AuAg$_2$SiSe$_4$ (I$\bar{4}$2m), (100)-oriented surface, film thickness 11.5 Å by DFT-HSE06 -> electron affinity 5.91 eV
hafnium(IV) nitride (Hf$_3$N$_4$) (R$\bar{3}$m), (10$\bar{1}$1)-oriented surface, film thickness 14.6 Å by HSE03 -> theoretical E$_g$ 1.71 eV; vs experimental value: bulk Hf3N4 (I-43d): band gap 1.8 eV (at an unstated temperature, by x-ray absorption and emission)
Ir$_3$Ge (I4/mcm), (101)-oriented surface, film thickness 6.6 Å by r2SCAN+SOC -> vacuum work function 4.97 eV
Ba2Ti2O5 (P4/mmm) by DFT-PBEsol -> volume per atom 14.0 Å³ per atom
Mg2Cd5STe6 (Cm), Br substituting for Te (site 5 of 6), 1 in 12 by DFT-HSE06 -> energy of substitution 0.73 eV
Hf$_2$Ta$_3$Nb$_2$C$_7$ (R$\bar{3}$m) by DFT-r2SCAN -> electronic DOS in a window of about ±0.4 eV centered on the Fermi energy 0.277 states/eV per atom
ordered ZnS$_{0.5}$Se$_{0.5}$ (Pm), chlorine replacing sulfur (site 1 of 3), substituted fraction x = 1/6 by DFT-r2SCAN -> cell length a 6.822 Å, b-axis lattice constant 3.957 Å, c lattice constant 9.652 Å, average distance from the dopant site to its 4 nearest neighbors 2.559 Å, relative variation of the volume per atom 2.926 %
LiWF$_6$ (Fm$\bar{3}$m), chlorine replacing fluorine, substituted fraction x = 1/24 by HISS -> electronic DOS in a window of about ±0.4 eV centered on the Fermi energy 0.343 states/eV per atom
thortveitite-type calcium pyroarsenate (C2/m), (110)-oriented surface, film thickness 16.6 Å by DFT-r2SCAN (remark: doubtful: the cells may differ in a second way, such as a distortion that only some of them made, so their differences needn't come from the stated change) -> E$_{surf}$ 0.59 J/m^2
KNaLi2Ti2Cr2Se8 (C2/m) by SevenNet-0 (machine-learned potential) -> ΔH$_f$ -1.01 eV atom⁻¹
Ca$_6$Sn$_2$O (Fm$\bar{3}$m) by sX-LDA -> theoretical E$_g$ 0.33 eV
Ti6Bi2N (P-3m1), (0001) surface, 19.2 Å film by HISS -> electronic DOS in a window of about ±0.2 eV centered on the Fermi energy 0.640 states/eV per atom
Li$_6$Ba$_4$TaNbN$_8$ (C2) by DFT-PBEsol (remark: doubtful) -> CBM effective mass 1.01 m_e
Mo2 Te8 Ti1 W1 (No. 187), iodine-for-tellurium substitution (I_Te) (site 1 of 4), 1 in every 24 substituted by r2SCAN+rVV10 -> electronic DOS in a window of about ±0.4 eV centered on the Fermi energy 0.349 states/eV per atom
ordered Zr$_{0.5}$Ti$_{0.5}$As (P6$_3$mc), molybdenum replacing titanium, substituted fraction x = 1/8 by DFT-r2SCAN -> electronic DOS in a window of about ±0.4 eV centered on the Fermi energy 0.456 states/eV per atom
Cd2SnO4 (Pbam), Li substituting for Cd, 1 in 8 by PET-OMat-S (machine-learned potential) -> energy of substitution -0.11 eV
TeS2 (C2) by HSE06+D3 -> CBM effective mass 1.18 m_e
LaAsP (P2$_1$/c), (001)-oriented surface, film thickness 10.1 Å by HSEsol+SOC -> theoretical E$_g$ 0.45 eV
lithium oxide (Li$_2$O) (Pnma), (001)-oriented surface, film thickness 14.6 Å by DFT-PBEsol -> electron affinity 1.08 eV
LiLa$_2$O$_3$H (Immm), (010)-oriented surface, film thickness 9.3 Å by DFT-HSE06 -> slab thickness between the outermost nuclei 8.140 Å, minimum nearest-neighbour distance 1.779 Å
Fe$_8$Co (I4/mmm) by MEAM (force field) -> volume per atom 11.7 Å³ per atom
BiAs$_3$Se$_6$ (P2$_1$/m), (100)-oriented surface, film thickness 21.9 Å by DFT-r2SCAN -> electron affinity 4.84 eV
Sn$_3$PtS$_4$Se$_4$ (Pm), bismuth replacing tin (next to 3 S and 3 Se), substituted fraction x = 1/6 by rVV10 -> energy of substitution 1.14 eV
Au$_6$Ag$_2$Zn$_3$ (C2/m), (100)-oriented surface, film thickness 4.6 Å by SG4 -> electronic DOS in a window of about ±0.2 eV centered on the Fermi energy 0.277 states/eV per atom
ZrSc$_2$RhCu$_2$Al$_3$ (Amm2) by BLYP -> theoretical E$_g$ 0.00 eV
β-zirconium monosilicide, (100)-oriented surface, film thickness 5.6 Å by DFT-PBEsol -> E$_{surf}$ 2.51 J/m^2
Ta4Mo2ZnGa3 (Amm2) by DFT-PBEsol (remark: doubtful: the cell and its end members may not have kept one structure) -> alloy formation enthalpy from the P4/mbm parent compounds Ta$_2$MoGa$_2$ and Ta$_2$MoZn$_2$ -24.48 meV per atom
V5Mo (Cmmm), (100) surface, 8.5 Å film by r2SCAN-L (remark: doubtful: it includes the strain energy of another functional's geometry) -> E$_{surf}$ 2.55 J/m^2
HfNb$_2$Mo$_8$ (C2/m) by rev-vdW-DF2 -> theoretical E$_g$ 0.00 eV
Ir$_4$Co$_6$NiPtAl$_4$ (Fmmm) by PBEsol+DMFT -> largest paramagnetic-state d-shell local moment at long times 0.634 Bohr magnetons, max. d-shell μ$_{inst}$ 1.567 Bohr magnetons, quasiparticle mass enhancement 1.683
Zr2Ge (P-62m), (10-10) surface, 6.4 Å film by PET-OMAD-S (machine-learned potential) -> E$_{surf}$ 1.87 J/m^2
TaPd$_{14}$Cu (P4/mmm), neutral copper-on-palladium antisite defect (site 5 of 5), periodic cell with 32 atoms by DFT-r2SCAN -> electronic DOS in a window of about ±0.4 eV centered on the Fermi energy 0.889 states/eV per atom